{"formula": "monoclinic PbO", "sg": "P2_1/c, no. 14", "experimental value": "PbO (P4/nmm): smallest direct gap = 2.84 eV (300 K, optical absorption)", "xc": "r2SCAN+rVV10", "theoretical E_g^dir [eV]": 2.39}
{"formula": "tetragonal HgPt2S3", "sg": "I-4m2, no. 119", "xc": "hybrid DFT (HSE06)", "theoretical E_g^dir [eV]": 1.69, "ρ_calc [g/cm3]": 9.19}
{"formula": "monoclinic ICl", "sg": "P2_1/c, no. 14", "xc": "hybrid DFT (HSE06)", "theoretical E_g^dir [eV]": 2.78}
{"formula": "trigonal YAgSe2", "sg": "P3m1, no. 156", "experimental value": "YAgSe2 (orthorhombic, AgErSe2 type, P212121): density = 5.79 g/cm³ (X-ray density)", "xc": "hybrid DFT (HSE06)", "theoretical E_g^dir [eV]": 2.65, "ρ_calc [g/cm3]": 5.54, "E_hull (compound itself excluded from the hull) [meV/atom]": 6}
{"formula": "orthorhombic SrICl", "sg": "Pnma, no. 62", "xc": "DFT (r2SCAN)", "theoretical E_g^dir [eV]": 4.33}
{"formula": "triclinic Ga(NH3)F2", "sg": "P1, no. 1", "xc": "hybrid DFT (HSE06)", "theoretical E_g^dir [eV]": 5.36}
{"formula": "trigonal CdS", "sg": "P3m1, no. 156", "experimental value": "CdS (hexagonal, P63mc): density = 4.82 g/cm³ (298 K); CdS (wurtzite, P63mc): band gap = 2.45 eV", "xc": "HSE06+D3", "theoretical E_g^dir [eV]": 1.83, "ρ_calc [g/cm3]": 4.97}
{"formula": "MgO2", "sg": "Pa-3", "experimental value": "MgO2 (Pa-3): optical gap = 4.41 eV (nanostructure, UV-Vis absorption)", "xc": "hybrid DFT (HSE06)", "theoretical E_g^dir [eV]": 6.51}
{"formula": "cubic Ba2TiPoO6", "sg": "Fm-3m, no. 225", "xc": "hybrid DFT (HSE06)", "theoretical E_g^dir [eV]": 3.36}
{"formula": "NiAs-type MgTe", "experimental value": "MgTe (F-43m): band gap = 3.6 eV", "xc": "DFT (PBE)", "theoretical E_g^dir [eV]": 1.78}
{"formula": "layered perovskite Rb2MgF4", "xc": "hybrid DFT (HSE06)", "theoretical E_g^dir [eV]": 8.88}
{"formula": "monoclinic KNH2", "sg": "P2_1/m, no. 11", "xc": "hybrid DFT (HSE06)", "theoretical E_g^dir [eV]": 3.62}
{"formula": "monoclinic LaBiTa2O8", "sg": "C2, no. 5", "xc": "r2SCAN+rVV10", "theoretical E_g^dir [eV]": 4.08}
{"formula": "monoclinic PbHgP2Se6", "sg": "P2_1, no. 4", "xc": "r2SCANh", "theoretical E_g^dir [eV]": 2.41, "ρ_calc [g/cm3]": 5.70}
{"formula": "WZ InP", "experimental value": "InP (P63mc): band gap = 1.42 eV (nanostructure, 300 K, photoluminescence); InP (cubic, F-43m): density = 4.81 g/cm³ (300 K)", "xc": "HSE06+D3", "theoretical E_g^dir [eV]": 1.66, "ρ_calc [g/cm3]": 4.89, "E_hull (compound itself excluded from the hull) [meV/atom]": 6}
{"formula": "rhombohedral CaZnAsF", "sg": "R-3m, no. 166", "xc": "r2SCAN+rVV10", "theoretical E_g^dir [eV]": 1.45}